Computed values

formula  space group  functional  remark  empirically estimated Vickers hardness [GPa]  longitudinal wave speed c_L in a polycrystal [km s⁻¹]  polycrystalline shear wave velocity [km s⁻¹]  Debye temperature Θ_D from the average sound velocity [K]  expt.
Si  Ia-3  RPBE  doubtful  8.990  8.022  4.905  605.9  Debye temperature 517 K (polycrystal, calorimetric, low-temperature heat capacity); Si (Fd-3m): longitudinal speed of sound 9.101 km/s, transverse speed of sound 5.84 km/s; Si (cubic, Fd-3m): Knoop hardness 1150 kgf/mm², or 11.28 GPa (298 K)
Al4P3N  P-43m  GFN1-xTB (tight binding)  -  5.555  7.259  3.976  493.2  -
In4Sb3P  P-43m  r2SCAN  -  3.739  3.882  2.134  221.5  -
diamond cubic elemental tin  -  PBEsol  -  3.366  3.563  1.987  201.5  Debye temperature 210 K (gray); Sn (I41/amd): Vickers hardness 0.0647 GPa (polycrystal, load 0.49 N, 298 K, Vickers microhardness), transverse speed of sound 1.67 km/s (polycrystal, 295 K); Sn (tetragonal, I41/amd): longitudinal speed of sound 3293 m/s, or 3.293 km/s (polycrystal)